Simulation summary

Formula  Symmetry  Case  Functional  Remark  Result  expt.
monoclinic GeP  C2/m  -  DFT (r2SCAN)  -  formation energy per atom -0.02 eV/atom  formation enthalpy -21 kJ/mol (298.15 K)
tetragonal CdI6Tl4  P4/mnc, No. 128  geometry from r2SCAN plus rVV10 nonlocal correlation  G₀W₀@r2SCAN, plus r2SCAN's shift by spin-orbit coupling  -  calculated lowest direct bandgap 2.91 eV  band gap 2.8 eV
antifluorite GeMg2  Fm-3m, No. 225  -  PBE+D3  -  formation energy per atom -0.28 eV/atom  formation enthalpy -115 kJ/mol (CaF2 type (C1), 298 K)
spinel Ga2O4Zn  -  -  revPBE  without LO-TO splitting  highest optical phonon frequency at Γ 647 cm^-1  highest zone-centre phonon 714 cm⁻¹ (Raman)
zinc-blende AlAs  -  -  r2SCAN+D4  -  mean atomic volume 22.7 Å³/atom  volume 22.67 Å³/atom (diffraction)
CoGa2O4  Imma  -  DFT (r2SCAN)  -  binding energy per atom relative to free atoms 4.93 eV/atom  -
LBO (B3LiO5)  -  -  LAK  -  formation energy per atom -2.56 eV/atom  formation enthalpy -2335.9 kJ/mol (orthorhombic, 298 K)
hexagonal AsClHg3S4  P63mc, No. 186  -  r2SCAN, corrected for spin-orbit coupling  -  calculated band gap Eg 1.76 eV  band gap 2.41 eV (optical absorption)
rhombohedral AsI3  R-3, No. 148  -  DFT (PBEsol)  it relaxed far from the starting structure  unit-cell edge length a 7.080 Å; cell length c 20.170 Å  a = 7.209, c = 21.436 Å (diffraction)
orthorhombic Cs2CuNbSe4  Fddd, No. 70  -  optB86b-vdW  -  unit-cell edge length a 5.786 Å; lattice parameter b 14.404 Å; cell length c 25.184 Å  a = 5.804, b = 14.486, c = 25.418 Å (293 K, X-ray diffraction, on the paper's own axes)
cubic O7Ti2Yb2  Fd-3m, No. 227  -  MS2  -  bulk modulus B 198 GPa  bulk modulus 219 GPa (high-pressure X-ray diffraction)
cubic Laves phase HoRh2  -  -  optB88-vdW  -  unit-cell edge length a 7.502 Å  a = 7.425 Å (diffraction)
fergusonite LaNbO4  -  -  HSE06+D3  -  mean atomic volume 13.4 Å³/atom  volume 13.85 Å³/atom (diffraction)
chalcopyrite AlCuS2  I-42d, No. 122  -  vdW-DF2  -  formation energy per atom -1.01 eV/atom  -
monoclinic NdO4P  P21/c, No. 14  -  r2SCAN+D4  -  mean atomic volume 12.2 Å³/atom  volume 12.14 Å³/atom (diffraction)
orthorhombic InKO6Te2  Pnma, No. 62  single point on the r2SCAN geometry  mTASK  -  calculated lowest direct bandgap 4.29 eV  -
σ-AlTa2  P42/mnm, No. 136  -  r2SCANh  -  unit-cell edge length a 9.906 Å; cell length c 5.177 Å  a = 9.828, c = 5.232 Å (Nb2Al type)
orthorhombic F3MnNa  Pnma, No. 62  -  revPBE  in its own antiferromagnetic order  total magnetic moment per atom 0.00 μB per atom  -
stibnite-type Bi2S3  -  -  OFR2  -  elastic constant C33 66.4 GPa; elastic constant C44 31.9 GPa; elastic constant C66 6.4 GPa  -
Al2O4Zn spinel  -  -  vdW-DF3-opt2  -  unit-cell edge length a 8.121 Å  a = 8.08 Å (spinel)
cotunnite-type Br2Pb  -  -  SCAN  -  unit-cell edge length a 8.114 Å; lattice parameter b 4.713 Å; cell length c 9.746 Å  a = 8.059, b = 4.732, c = 9.54 Å (diffraction, on the paper's own axes)
NaCl-type OSr  -  single point on the r2SCAN geometry  diffusion Monte Carlo  -  binding energy per atom relative to free atoms 5.21 eV/atom  cohesive energy 5.19 eV per atom
pyrite-type OsSe2  -  -  rev-vdW-DF2  -  mean atomic volume 17.9 Å³/atom  volume 17.52 Å³/atom (diffraction)
α-Sn  -  -  DFT (PBEsol)  -  TO phonon frequency at Γ 180 cm^-1; Γ-point LO phonon wavenumber 180 cm^-1  zone-centre TO phonon 5.973 THz (α (diamond)), zone-centre LO phonon 197 cm⁻¹ (α, 300 K)